Simulation summary

tungsten selenide WSe2, isolated sheet, biaxial in-plane strain ε = +2% by GGA-PBEsol (remark: without LO-TO splitting) => highest-frequency Γ mode without LO–TO splitting 303 cm^-1
ordered PbHf0.5Zr0.5O3 (#160), at a pressure of 6 GPa by SevenNet-0 (machine-learned potential) => cell volume per atom 14.3 Å3/atom
Ge5Si3 (Cm), +3% biaxial strain in the (001) plane, other dimensions held by r²SCAN (remark: doubtful) => E_strained − E_unstrained 22.35 meV/atom
ordered W0.5Mo0.5Se0.75Te1.25 (#156) by rev-vdW-DF2 => unit-cell parameter a 3.448 Å, unit cell dimension c 27.36 Å, D_calc 8.459 g/cm3, mean nearest-neighbour (NN) spacing 2.644 Å
Ti-Rh-Ni compound Ti4Rh5Ni (#123) by MACE-MPA-0 (machine-learned potential) => lowest Γ-point phonon frequency excluding acoustic modes (imaginary reported as negative) 51.43 cm^-1
B2NP (#160), (0001) biaxial strain, ε = +2% by r²SCAN => lowest Γ-point phonon frequency excluding acoustic modes (imaginary reported as negative) 304.7 cm^-1
L12 NbCo3 by LDA => mean density of states in a window of roughly ±0.2 eV centred on E_F 1.074 states/eV per atom, average band velocity magnitude at E_F 2.517 10⁵ m/s
GeSi4 (R3m) by GGA-PBEsol => cell volume per atom 20.5 Å3/atom
zirconium nitride ZrN (#194), P63mc symmetry prior to optimization by MACE-MPA-0 (machine-learned potential) => cell volume per atom 12.6 Å3/atom; vs observed: ZrN (Fm-3m): volume = 11.99 Å³/atom (diffraction)
ordered SnSe0.4Te0.6 (#166), uniaxially strained by -1.2% along [0001] by LDA => cell volume per atom 28.8 Å3/atom
Fe2Co2Pt (I4mm) by MACE-MPA-0 (machine-learned potential) (remark: doubtful: it relaxed to a cell whose proportions differ from the given one's by over 8%) => arithmetic mean of the Voigt and Reuss shear moduli 60.76 GPa, E_VRH 165.8 GPa, elastic modulus C11 251.9 GPa, elastic modulus C12 151.5 GPa, elastic modulus C13 201.7 GPa, elastic modulus C33 230.2 GPa
ordered AlSe0.75S0.25 (#156), (0001) biaxial strain, ε = +0.8% by LDA (VWN) => calculated direct band gap 1.813 eV